First-principles data

DFT (PBEsol) predicts that monoclinic TaNbO5 (space group No. 6) (under uniaxial strain of -1% in the [001] direction) (remark: doubtful) has an electron effective mass of 0.60 m₀.
DFT (PBEsol) predicts that tetragonal CsScBr2Cl (space group No. 123) ((110)-plane biaxial strain: +0.75%) has a perpendicular strain ε_⊥ along the (110) normal of -0.640 %.
In the lab, NbSiAs (P4/nmm) shows a volume of 16.04 Å³/atom (diffraction). DFT (PBEsol) predicts that NbSiAs (space group P4/nmm) has a mean atomic volume of 15.8 Å³ per atom.
PET-MAD-S 1.6+D3(BJ) (machine-learned potential) predicts that t-hafnium(IV) oxide has a lowest q = 0 optical phonon frequency ν_opt (minus sign if imaginary) of 63.18 cm-1.
DFT (PBEsol) predicts that rhombohedral Li8VO6 (space group No. 148) (biaxially strained by +2.25% in the (0001) plane, cell otherwise fixed) (remark: doubtful: the average over energy may be far from the value at the Fermi level itself, and can even change the other way) has an average DOS within approximately ±0.4 eV of the Fermi level of 0.243 states/eV per atom.
DFT (PBEsol) gives monoclinic Si4GeSn3 (space group No. 8) an average DOS within approximately ±0.2 eV of the Fermi level of 0.159 states/eV per atom.
DFT (LDA) gives rhombohedral Hf2Zr2C3N (space group No. 160) (under uniaxial strain of +1% in the [0001] direction) a mean atomic volume of 12.2 Å³ per atom.
MACE-MPA-0+D3(BJ) (machine-learned potential) predicts that trigonal MgZn5O6 (space group No. 156) ((10-10)-plane biaxial strain: +0.8%) has a mean atomic volume of 12.2 Å³ per atom.
DFT (LDA) gives monoclinic AlB2N3 (space group No. 8) ((001)-plane biaxial strain: +1.2%) a hole effective mass m_h* harmonically averaged over directions of 1.035 m₀, a total energy per atom referenced to zero strain of 5.067 meV atom⁻¹ and a mean in-plane stress σ_∥ (positive = tensile) of 7.879 GPa.
PET-OMat-S (machine-learned potential) gives L12-ordered PtFe3 a bulk modulus K of 133 GPa.
Experimentally, AlCu (C2/m) at ambient pressure has a volume of 14.03 Å³/atom (diffraction). optB86b-vdW predicts that cubic AlCu (space group No. 221) (at 6 GPa) has a mean atomic volume of 12.6 Å³ per atom.
DFT (LDA) predicts that HfW2N3 (space group P-3m1) has an average DOS within approximately ±0.2 eV of the Fermi level of 0.391 states/eV per atom.
DFT (PBE) predicts that FeB-type YNi ((001)-plane biaxial strain: -1.6%) has an average DOS within approximately ±0.2 eV of the Fermi level of 0.746 states/eV per atom.
DFT (LDA) predicts that PbCu2O2 (space group I41/amd) (remark: doubtful: it includes the strain energy of another functional's geometry) has an enthalpy of formation of -0.72 eV/atom.
Experimentally, unstrained NaF (Fm-3m) has a volume of 12.44 Å³/atom (303 K, diffraction). DFT (LDA) gives rock-salt sodium fluoride (space group No. 225) (under uniaxial strain of +2% in the [110] direction) a mean atomic volume of 11.5 Å³ per atom.
When Si0.5Ge0.5 (diamond-type random alloy, Fd-3m) is measured, the highest zone-centre phonon is 490 cm⁻¹ (film, 300 K, Raman scattering). DFT (PBE) predicts that zinc-blende SiGe (space group No. 216) (remark: without LO-TO splitting) has a highest-frequency Γ mode without LO–TO splitting of 401 cm-1.
DFT (PBEsol) gives cubic Al4Sb3As (space group No. 215) a hole effective mass m_h* harmonically averaged over directions of 0.175 m₀, a polycrystalline shear modulus in the Voigt-Reuss-Hill approximation of 31.21 GPa, an E_Hill of 79.24 GPa, a second-order elastic constant C11 of 86.30 GPa and a second-order elastic constant C12 of 42.86 GPa.
GLLB-SC predicts that zinc-blende AlP (space group F-43m) (+1.6% biaxial strain in the (111) plane) has a hole effective mass m_h* harmonically averaged over directions of 0.393 m₀.
DFT (r2SCAN) predicts that Cu3Au-type Ni3Pt has a bulk modulus K of 224 GPa.
LAK gives a two-dimensional crystal of AgInI2 (+1.6% uniaxial strain along the shortest lattice vector) a calculated energy gap of 2.53 eV.
DFT (LDA) predicts that monoclinic TiNbN2 (space group No. 10) has an average of the 6 shortest interatomic distances from the Ti site of 2.103 angstrom.
PW91 gives trigonal Cd4SeTe3 (space group No. 156) (biaxially strained by +2% in the (0001) plane, cell otherwise fixed) an electron effective mass of 0.04 m₀.
DFT (LDA) gives rhombohedral Sc4InN5 (space group No. 166) (under uniaxial strain of +1.5% in the [11-20] direction) a calculated energy gap of 0.37 eV.
PBE+U predicts that tetragonal MgMn4O9 (space group No. 85) has an a-axis lattice constant of 7.586 angstrom and a unit-cell parameter c of 4.921 angstrom.